## ScAl3N4 (Pm-3m)
r2SCAN results
V/N: 9.2 A^3/atom

## Sc2Al3Ga (R-3m)
r2SCAN results
V/N: 17.7 A^3/atom

## Bi1 Sc1 Te3 (Cm)
PBE+D3(BJ) results
V/N: 30.9 A^3/atom

## Nb1 O8 V1 W2 (Cmm2)
MACE-MPA-0 (machine-learned potential) results
remark: doubtful: it relaxed to a cell whose proportions differ from the given one's by over 8%
V/N: 12.0 A^3/atom

## V4Sn3GeH4 (P-6m2)
PBE results
V/N: 12.3 A^3/atom

## InAl2BP4 (P3m1)
r2SCAN results
V/N: 19.5 A^3/atom

## As4 La1 Sr2 Ta1 (C2/m)
PBE results
V/N: 26.7 A^3/atom

## Cd2 S3 Se2 Zn3 (R3m)
PET-OMat-S (machine-learned potential) results
V/N: 23.9 A^3/atom

## RuMoIr2Si8 (P2/m)
PBEsol results
V/N: 14.8 A^3/atom

## Cl3 Cs2 Hg1 I3 Pd1 (Fmm2)
PBE results
V/N: 39.3 A^3/atom

## As1 Cd1 Ge1 P1 (R3m)
r2SCAN results
V/N: 24.5 A^3/atom

## HfSn2SSe5 (Cm)
PBE+D3(BJ) results
V/N: 24.8 A^3/atom

## chalcopyrite MgSiAs2
PBEsol results
V/N: 23.4 A^3/atom

## Pd4Si3Ge (Pm)
PBEsol results
V/N: 14.9 A^3/atom

## Pd1 Th1 (Pnma)
PET-MAD-S 1.6 (machine-learned potential) results
V/N: 24.2 A^3/atom
measured: volume = 24.25 Å³/atom (diffraction)

## As1 Nb1 (I41md)
PBEsol results
V/N: 17.2 A^3/atom
measured: volume = 17.39 Å³/atom (diffraction)

## ordered Hf0.5Ti0.5O2 (P21/m)
RPBE results
V/N: 11.4 A^3/atom

## In4As3P (P-43m)
r2SCAN results
V/N: 27.8 A^3/atom

## AuAg9Bi2 (Cmmm)
PBEsol results
V/N: 18.6 A^3/atom

## Fe1 Li1 O2 (I41/amd)
CHGNet 0.3.0 (machine-learned potential) results
V/N: 9.4 A^3/atom

## Rb4IrAuC4 (P-3m1)
PET-MAD-S 1.6 (machine-learned potential) results
V/N: 26.2 A^3/atom

## cubic SrF2
WC results
V/N: 16.0 A^3/atom
measured: volume = 16.26 Å³/atom (diffraction)

## ordered Sn0.25Ge0.75O2 (C2/m)
PBE results
V/N: 10.4 A^3/atom

## Al1 As6 Ga1 In4 (Cm)
PBEsol results
V/N: 26.2 A^3/atom

## c-BN
PBE results
V/N: 6.0 A^3/atom
measured: volume = 5.91 Å³/atom (diffraction)

## SrMgF4 (Cmc21)
PBE results
V/N: 14.0 A^3/atom
measured: SrMgF4 (P21): volume = 13.31 Å³/atom (298 K, diffraction)

## ordered BiTe0.5Se0.5 (R-3m)
PET-OMat-S (machine-learned potential) results
V/N: 30.5 A^3/atom

## Co3 Fe1 (Fm-3m)
PBE results
V/N: 11.2 A^3/atom

## cubic GaP
PBEsol results
V/N: 20.1 A^3/atom
measured: volume = 20.24 Å³/atom (diffraction)

## Co1 Ru1 (R-3m)
SevenNet-0 (machine-learned potential) results
remark: not the ground state
V/N: 12.4 A^3/atom

## Ge1 N8 Si4 Sn1 (Pm)
PBE results
V/N: 11.9 A^3/atom

## Cd4 S2 Se1 Te1 (I-42m)
PBE+D3(BJ) results
V/N: 28.3 A^3/atom